HfSn4S6Se4 in P3m1; r2SCAN+D3(BJ)-ATM; computed minimum direct energy gap: 1.339 eV
RbPtO6Br in P312, in the unit cell of RbPtO6I; PBEsol; computed minimum direct energy gap: 0.922 eV
CsAgCdO2 in C2/m; HISS+SOC; computed minimum direct energy gap: 1.823 eV
ZrS3 in P21/m, +2% uniaxial strain along [100]; revM11; computed minimum direct energy gap: 7.010 eV; vs observed: unstrained ZrS3 (ZrSe3 type, P21/m): smallest direct gap = 2.57 eV (single crystal, E perpendicular to b, optical absorption)
c-Zr3N4 in I-43d, (110) plane strained biaxially by +1%, remaining dimensions unchanged; r2SCAN+D3(BJ); computed minimum direct energy gap: 0.991 eV; vs observed: unstrained Zr3N4 (cubic Th3P4 type, I-43d): band gap = 1.6 eV (direct; spectroscopy combined with theory, soft X-ray spectroscopy)
Li3Lu2ScPt3Sn3 in Imm2; PBE0-1/3+SOC; computed minimum direct energy gap: 2.106 eV
In6P2As3Sb in Pmm2; HISS; computed minimum direct energy gap: 0.544 eV
FrRb2Ag3P2 in R-3m; B1WC; computed minimum direct energy gap: 2.112 eV
B7N5P2 in I-4m2, at a pressure of 10 GPa; HSE06; computed minimum direct energy gap: 1.975 eV
In2Al5As4P3 in R3m, -0.5% biaxial strain in the (0001) plane; PBE0+SOC; computed minimum direct energy gap: 2.476 eV
chalcopyrite AgInTe2, at a pressure of 2 GPa; GLLB-SC; computed minimum direct energy gap: 0.784 eV; vs observed: AgInTe2 (I-42d) at ambient pressure: smallest direct gap = 1.12 eV (300 K, absorption)
GeTiO4 in P2_1/c, in the unit cell of GeSiO4; PBEsol0+SOC; computed minimum direct energy gap: 4.640 eV
ordered GaP0.5As0.5 in P3m1, shear strain of +1.12% between the [11-20] and [1-100] directions; PBEsol; computed minimum direct energy gap: 0.718 eV; vs observed: GaP0.5As0.5 (alloy, F-43m): smallest direct gap = 2.04 eV (polycrystal, 1e+17 carriers per cm³, 300 K, electroreflectance)
GeSi2 in I41/amd; TPSSh; computed minimum direct energy gap: 1.020 eV
CaAl2S4 in R-3m, +4.5% shear strain between [1-100] and [0001]; PBEsol+D3(BJ); computed minimum direct energy gap: 1.639 eV; vs observed: unstrained CaAl2S4 (Fddd): band gap = 4.63 eV (single crystal, 300 K, optical energy gap)
BiNO2F6 in Cmmm, at a pressure of 1.5 GPa; HSEsol; computed minimum direct energy gap: 5.253 eV